Simulation summary

formula & space group & functional & formation energy [eV per atom] & experiment \\
\hline
CsPO3 & Cmce & r2SCAN & -2.44 & CsPO3 (P21/c): formation enthalpy -1241 kJ/mol (298.15 K, National Bureau of Standards evaluation) \\
Mn$_{2}$PdZn$_{3}$ & P4/mmm, no. 123 & r2SCAN & -0.26 & - \\
MnFeSi$_{5}$ & P2$_{1}$/m, no. 11 & r2SCAN & -0.15 & - \\
VNi$_{8}$As$_{2}$ & Immm, no. 71 & PBEsol & -0.23 & - \\
potassium fluorotitanate & P$\bar{3}$m1, no. 164 & r2SCAN+U & -3.51 & - \\
Nb5Si3H & I4/mcm & r2SCAN & -0.70 & - \\
SbSiTe4 & P-1 & r2SCAN+rVV10 & -0.09 & - \\
Y$_{5}$AsP$_{3}$ & Cm, no. 8 & HSE06 & -1.61 & - \\
Hf2ZrNi9 & P63/mmc & r2SCAN & -0.47 & - \\
NiCr2ZrO6 & Ibca & r2SCAN+U & -2.50 & - \\
NiCu$_{4}$P$_{2}$ & Cmcm, no. 63 & r2SCAN+rVV10 & -0.18 & - \\
NbCu$_{4}$ & I$\bar{4}$, no. 82 & r2SCAN & 0.09 & - \\
Cr2W2O9 & Pmmn & r2SCAN & -2.21 & - \\
Nb3SbS6 & R3m & r2SCAN+rVV10 & -1.13 & - \\
NiIrTaTe$_{2}$ & Pnma, no. 62 & r2SCAN+rVV10 & -0.40 & - \\
MnFeO$_{3}$ & Ibca, no. 73 & r2SCAN+U & -1.84 & - \\
VMn$_{2}$C$_{2}$ & Cmcm, no. 63 & r2SCAN & -0.15 & - \\
Mn$_{2}$ZnSi$_{3}$ & Amm2, no. 38 & r2SCAN & -0.10 & - \\
Mn3GaAl5 & P4/nmm & r2SCAN & -0.24 & - \\
Mo7Se20 & P3 & r2SCAN+rVV10 & -0.54 & - \\
CuCoCr2Te6 & Imma & r2SCAN+rVV10 & -0.28 & - \\
Hf$_{4}$NiB & P$\bar{6}$, no. 174 & r2SCAN & -0.23 & - \\
Ag$_{2}$CoGe$_{2}$Te$_{5}$ & Cm, no. 8 & r2SCAN+rVV10 & -0.08 & - \\
MnGaSi & I4/mmm, no. 139 & r2SCAN & -0.16 & - \\